Computed values

BaTiO₃ (P6₃/mmc, no. 194) by DFT-r2SCAN (remark: has imaginary modes; without LO-TO splitting) → top optical phonon 771 cm-1; vs experimental value: BaTiO3 (P4mm): highest zone-centre phonon 515 cm⁻¹ (single crystal, Raman)
SmSF (P4/nmm, no. 129), 600 K by DFT-r2SCAN → lattice thermal conductivity 2.7 W/(m K), isotopically pure lattice thermal conductivity 2.7 W/(m K), lattice thermal conductivity in 100 nm grains 2.2 W/(m K), lattice thermal diffusivity 1.1 mm²/s, isochoric heat capacity 2.35 MJ/(m³ K), heat capacity weighted anharmonic linewidth percent of frequency 4.8
RbMgI₃ (Pnma, no. 62), 300 K by r2SCAN+rVV10 → lattice thermal conductivity (a) 0.54 W/(m K), lattice thermal conductivity (b) 1.0 W/(m K), lattice thermal conductivity (c) 0.42 W/(m K)
Mg₂TaN₃ (C2/c, no. 15), conduction electrons by r2SCAN with spin–orbit coupling → highest power factor over relaxation time (300 K) 7.9 ×10¹⁰ W/(m K² s), highest power factor over relaxation time (600 K) 22 ×10¹⁰ W/(m K² s), highest power factor over relaxation time (900 K) 37 ×10¹⁰ W/(m K² s)
wurtzite BeS (P6₃mc, no. 186) by DFT-r2SCAN → vibrational free energy (50 K) 75 meV/atom, vibrational free energy (100 K) 74 meV/atom, vibrational free energy (200 K) 69 meV/atom, vibrational free energy (298 K) 57 meV/atom, vibrational free energy (600 K) -14 meV/atom, vibrational free energy (1000 K) -163 meV/atom
LaPtSbO₆ (P312, no. 149), conduction electrons by HSE06 with spin–orbit coupling → Seebeck coefficient at 300 K (doping 1e+18 per cm³) -641 μV/K, Seebeck coefficient at 300 K (doping 1e+19 per cm³) -444 μV/K, Seebeck coefficient at 300 K (doping 1e+20 per cm³) -260 μV/K, Seebeck coefficient at 300 K (doping 1e+21 per cm³) -121 μV/K
sodalite-type Li₄Al₃Si₃O₁₂Cl, 300 K by DFT-r2SCAN → frequency below which heat is carried (50%) 50 cm-1, frequency below which heat is carried (90%) 141 cm-1
Sr₆ScGa(BO₃)₆ (R3̄, no. 148), positive charge carriers (holes) by HSE06 with spin–orbit coupling (remark: The holes are so heavy that they may hop rather than move in bands, which the calculation assumes) → Seebeck coefficient at 600 K (doping 1e+18 per cm³) 856 μV/K, Seebeck coefficient at 600 K (doping 1e+19 per cm³) 657 μV/K, Seebeck coefficient at 600 K (doping 1e+20 per cm³) 459 μV/K, Seebeck coefficient at 600 K (doping 1e+21 per cm³) 260 μV/K
Ba₃SrGe₂O₈ (P3̄m1, no. 164), positive charge carriers (holes) by r2SCAN with spin–orbit coupling (remark: The holes are so heavy that they may hop rather than move in bands, which the calculation assumes) → Seebeck coefficient at 900 K (doping 1e+18 per cm³) 906 μV/K, Seebeck coefficient at 900 K (doping 1e+19 per cm³) 708 μV/K, Seebeck coefficient at 900 K (doping 1e+20 per cm³) 510 μV/K, Seebeck coefficient at 900 K (doping 1e+21 per cm³) 314 μV/K
CaLa2S2F4 (I4/mmm), holes by r2SCAN with spin–orbit coupling → highest power factor over relaxation time (with a coefficient of at least 100 microvolt per K, 300 K) 8.2 ×10¹⁰ W/(m K² s)
SmBi₂O₄I (P4/mmm, no. 123), 600 K by DFT-r2SCAN → lattice thermal conductivity within one 100 nm grain (a) 3.1 W/(m K), lattice thermal conductivity within one 100 nm grain (b) 3.1 W/(m K), lattice thermal conductivity within one 100 nm grain (c) 0.52 W/(m K)
CaP₂N₄ (Cc, no. 9) by DFT-r2SCAN → mean longitudinal polar phonon 73 meV
CuGaCl₄ (P4̄2c, no. 112) by DFT-r2SCAN → strongest Raman line 332 cm-1, strongest Raman line percent of area 36, strongest Raman line efficiency 560 ×10⁻⁹ per cm per sr, total Raman efficiency 1600 ×10⁻⁹ per cm per sr, mean electronic permittivity 3.17
CrF₅ (Pbcm, no. 57) by r2SCAN+U+rVV10 → highest mode slope 3.8 cm-1/GPa, highest mode Gruneisen parameter 0.07, least Gruneisen parameter of modes from 50 cm-1 -0.03, bulk modulus 17 GPa
C₄H₁₄F₅N₂Sc (Ibam, no. 72) by r2SCAN and r2SCAN+rVV10 → static permittivity 6.0
AgAlSiO₄ (I4̄, no. 82) by DFT-r2SCAN → strongest Raman line 403 cm-1, strongest Raman line percent of area 33, strongest Raman line efficiency 32 ×10⁻⁹ per cm per sr, total Raman efficiency 95 ×10⁻⁹ per cm per sr, mean electronic permittivity 2.83
BaGa4O7 (Pmn21) by DFT-r2SCAN → static permittivity 12.7
CaCr2F10 (C2) by r2SCAN+U (remark: has imaginary modes; without LO-TO splitting) → top optical phonon 729 cm-1
CdBeO₂ (Pna2₁, no. 33) by DFT-r2SCAN → electron Frohlich coupling 1.18, electron polaron binding 85 meV, electron polaron mass 0.42 m_e, hole Frohlich coupling 3.06, hole polaron binding 228 meV, hole polaron mass 4.5 m_e
rocksalt SrPo by r2SCAN+rVV10 → mean phonon frequency (Sr) 102 cm-1, mean phonon frequency (Po) 66 cm-1
ZnB4O7 (Cmcm) by DFT-r2SCAN → mean phonon frequency (Zn) 188 cm-1, mean phonon frequency (B) 842 cm-1, mean phonon frequency (O) 617 cm-1
AgIn₅Se₈ (P4̄2m, no. 111) by r2SCAN+rVV10 → mean phonon frequency (Ag) 73 cm-1, mean phonon frequency (In) 122 cm-1, mean phonon frequency (Se) 143 cm-1
MgCoO₂ (P2₁/m, no. 11) by r2SCAN+U → vibrational free energy (50 K) 65 meV/atom, vibrational free energy (100 K) 64 meV/atom, vibrational free energy (200 K) 58 meV/atom, vibrational free energy (298 K) 44 meV/atom, vibrational free energy (600 K) -35 meV/atom, vibrational free energy (1000 K) -196 meV/atom
LaMg2ZnP3 (P63/mmc) by DFT-r2SCAN → electronic permittivity 8.95, ionic permittivity 9.16, refractive index 2.99, birefringence 0.283, reflectance below the gap 0.249, electronic polarisability 27.6 Å³ per formula unit